formula & symmetry & case & functional & result & measured \\
\hline
rock-salt SrS & Fm-3m & - & DFT-PBEsol & volume per atom 27 Å³/atom & volume = 27.26 Å³/atom (diffraction) \\
FeB-type titanium monosilicide & - & - & DFT-PBEsol & mean density of states in a window of roughly ±0.2 eV centred on E$_{F}$ 0.297 states/eV per atom; G$_{Hill}$ 104.9 GPa; aggregate Young's modulus Y (VRH) 257.0 GPa; Poisson's ratio (Hill) 0.225; isotropic aggregate V$_{P}$ 8.247 km s⁻¹; polycrystalline transverse sound velocity 4.914 km s⁻¹ & Young's modulus = 255 GPa (polycrystal, nanoindentation at 50 mN) \\
tetragonal Zr$_{2}$HfCN$_{2}$ & #139 & - & DFT-r2SCAN & volume per atom 12 Å³/atom & - \\
trigonal ordered Ge$_{0.25}$Si$_{0.75}$ & #156 & -1.5% strain applied along the [0001] axis & Tersoff (force field) & strain energy 2.427 meV/atom; uniaxial normal stress (compression negative) -2.510 GPa & - \\
wurtzite aluminum nitride & - & +2% strain applied along the [11-20] axis & DFT-PBEsol & a 3.116 Å; lattice constant c 4.967 Å; ρ$_{calc}$ 3.218 g/cm3; average nearest-neighbor distance 1.895 Å; distance from nitrogen to the closest atom in its first coordination shell 1.895 Å; largest N–ligand distance in the first coordination shell 1.907 Å & unstrained AlN (P63mc): density = 3.3 g/cm³ (ceramic, 99% purity); unstrained AlN (wurtzite, P63mc): a = 3.112 Å \\
hexagonal PtCu & #194 & - & DFT-r2SCAN & ρ$_{calc}$ 14.24 g/cm3; average nearest-neighbor distance 2.439 Å; a 3.836 Å; lattice constant c 4.733 Å; average nearest-neighbor distance at the 6-coordinate Pt site 2.511 Å & PtCu (rhombohedral mineral, R-3m): density = 15.63 g/cm³ (calculated from X-ray cell) \\
antifluorite magnesium stannide & #225 & P = 0.5 GPa & PET-OMAD-S (machine-learned potential) & volume per atom 25 Å³/atom & Mg2Sn (Fm-3m) at ambient pressure: volume = 25.80 Å³/atom (diffraction) \\
PbAs2O6 & P-31m & on the lattice of HgAs2O6 & HSE06@PBE & calculated minimum vertical band gap 3.419 eV & - \\